When a 2D slab of NbHfSe₄ (uniaxially strained in-plane by -0.5%, normal to a shortest lattice vector) is calculated with PBEsol, the theoretical bandgap energy is 0.0 eV.
We ran HSE06 on GeSi₅ in P2/m (constrained to the SnSi₅ lattice) and found that its theoretical bandgap energy is 1.2 eV.
When In2PBr in Pmn21 (+3% uniaxial strain along [100], other dimensions held) is calculated with HSE06@PBE (remark: doubtful: the k-points may have missed a band edge, or a crossing of bands), the theoretical bandgap energy is 0.8 eV.
When Sn2Pt3Se10 in P-3m1 is calculated with LDA, the theoretical bandgap energy is 0.0 eV.
When CdLi₆Cl₈ in Fm3̄m is calculated with PBEsol, the theoretical bandgap energy is 4.0 eV.
When Zn3S2Se in P3m1 is calculated with HSE06, the theoretical bandgap energy is 2.8 eV.
We ran r²SCAN+SOC on WO₃ in P4̄2₁m (uniaxial strain ∥ [110]: +0.5%) and found that its theoretical bandgap energy is 1.6 eV. Measurements on unstrained WO3 (P21/c) find a band gap of 2.7 eV.
We ran PBE on NiPdPt₂Si₄ in Pm ((100) in-plane biaxial strain of +2.4%, no out-of-plane cell relaxation) and found that its theoretical bandgap energy is 0.0 eV.
We ran PBE0@PBE on calcite-type GaBO3 in R-3c (+3% biaxial strain in the (0001) plane, other dimensions held) and found that its theoretical bandgap energy is 5.5 eV.
When Zn₂MgO₃ in P3m1 ((0001) in-plane biaxial strain of -3%, no out-of-plane cell relaxation) is calculated with PBEsol, the theoretical bandgap energy is 1.3 eV. Measurements on Zn2MgO3 (alloy, P63mc) find a band gap of 3.99 eV (film, optical transmission).
When W₃Nb₂C₂N₃ in P6̄m2 is calculated with WC, the theoretical bandgap energy is 0.0 eV.
When Ta₂CaBaO₆ in P4/mmm (at p = 10 GPa) is calculated with PBEsol, the theoretical bandgap energy is 0.0 eV.
We ran PBE+SOC on Al₄AsP₃ in P4̄3m and found that its theoretical bandgap energy is 1.2 eV.
We ran GW (G0W0@PBE) on wurtzite AlN in P6₃mc (at p = 10 GPa) and found that its theoretical bandgap energy is 6.2 eV. When AlN (2H, P63mc) at ambient pressure is measured, the band gap is 6.2 eV (direct).
We ran GLLB-SC on ZnCdSe₂ in P3m1 (constrained to the CdZnS₂ lattice) and found that its theoretical bandgap energy is 1.9 eV. As measured, unstrained ZnCdSe2 (alloy, F-43m) has a band gap of 2.1 eV (experimental value quoted from Adachi's 2009 compilation).
We ran HSE06@PBE on InYSi₂O₇ in C2 and found that its theoretical bandgap energy is 5.5 eV.